Computed values

The (11-20) surface of w-BN (space group P63mc) (3.8 Å film) was studied in PBE, where its calculated Eg (direct) equals 2.713 eV. In experiments on BN (hexagonal (layered), P63/mmc), the smallest direct gap is 6.42 eV (film, 300 K, photocurrent excitation spectroscopy).

Within LDA, the (11-20) surface of PbZnSSe (space group P3m1) (5.9 Å film) (remark: doubtful: the cells may differ in a second way, such as a distortion that only some of them made, so their differences needn't come from the stated change) is found to have a calculated Eg (direct) of 1.626 eV.